Q: What does DFT (r2SCAN) give for Zr2CSn MAX phase?
A: The lattice parameter a is 3.382 Å and the c is 14.61 Å.
Measurements on Zr2CSn (P63/mmc) find a = 3.358 Å (powder).

Task: estimate the PBE+D3(BJ) result for SnGeSe4 in C2/m, #12.
Answer: lattice parameter a 13.47 Å, lattice constant b 3.735 Å, c 6.466 Å, density 5.866 g/cm^3, nearest-neighbor distance averaged over all atoms 2.612 Å and angle between the a and c axes of the conventional cell 118.1 deg

Task: estimate the DFT (r2SCAN) result for TiHf2NbSi4 in Pmmm, #47.
Answer: lattice parameter a 3.735 Å, lattice constant b 4.615 Å, c 7.537 Å, density 7.799 g/cm^3, nearest-neighbor distance averaged over all atoms 2.628 Å and average bond length from Ti to its 4 closest atoms 2.591 Å

Task: estimate the DFT (PBE) result for a sheet of NbO2 (niobium(IV) oxide) (in-plane strain εxx = εyy = +1%).
Answer: lattice parameter a 3.005 Å and z_max − z_min of the atomic positions 2.342 Å